Q: What does GAM give for a (110)-oriented surface of tetragonal ZrTi2Ru3 (space group #123) (8.8 Å film)?
A: The WF is 4.2 eV.

Task: estimate the SCAN result for a (11-20)-oriented surface of rhombohedral MgPb3SnS5 (space group #160) (6.1 Å film).
Answer: ionization energy 4.6 eV

Q: What does SevenNet-0 (machine-learned potential) give for cubic barium yttrium oxide (space group #227)?
A: The longitudinal sound velocity vl (polycrystalline) is 5.309 km/s, the transverse wave speed cT in a polycrystalline solid is 2.439 km/s and the Debye temperature from elastic constants is 311.0 K.

Q: What does EV93 give for the Sn_Al defect in orthorhombic YMnAlS4 (space group #74) (1 in 4) (remark: not the ground state; doubtful: the moment doesn't fit the electron count, so bands are partly filled on this k-mesh)?
A: The net spin magnetic moment per cell is 19.3 μ_B and the highest spin moment of any atom is 4.347 μ_B.

Task: estimate the DFT (LDA) result for the As_Te defect in triclinic Ag2ZnSnS3Te (space group #1) (1 in 4) (remark: doubtful: the moment doesn't fit the electron count, so bands are partly filled on this k-mesh).
Answer: net spin magnetic moment per cell 0.662 μ_B and highest spin moment of any atom 0.283 μ_B

Task: estimate the BLYP result for a (001)-oriented surface of orthorhombic Sr2Au (space group #58) (4.5 Å film).
Answer: density of states within about 0.2 eV of the Fermi energy 0.877 states/eV per atom

Task: estimate the DFT (r2SCAN) result for monoclinic VP2O7 (space group #4).
Answer: unit-cell edge length a 4.802 Å, b 7.906 Å and c lattice constant 6.888 Å
Measurements on it find a = 4.772, b = 7.871, c = 6.862 Å (powder, diffraction, on the paper's own axes).

Task: estimate the DFT (r2SCAN) result for the Al_Sn defect (site 1 of 3) in monoclinic Bi2Sn3As6 (space group #8) (1 in 9) (remark: doubtful: it includes the strain energy of another functional's geometry).
Answer: energy of substitution -0.3 eV

Q: What does r2SCAN+SOC give for tetragonal Ba3LaAu4 (space group #123)?
A: The density of states within about 0.4 eV of the Fermi energy is 0.714 states/eV per atom.

Task: estimate the DFT (PBEsol) result for tetragonal BaCaSb (space group #129).
Answer: density of states within about 0.4 eV of the Fermi energy 1.165 states/eV per atom

Q: What does hybrid DFT (HSE06) give for a (311)-oriented surface of cubic RhCo3 (space group #221) (4.3 Å film) (remark: doubtful: it includes the strain energy of another functional's geometry)?
A: The surface energy γ is 2.0 J m⁻².

Task: estimate the DFT (r2SCAN) result for a (110)-oriented surface of tetragonal Ta2Nb2CrN5 (space group #107) (4.3 Å film) (remark: not the ground state).
Answer: magnetization M 0.2 μB/atom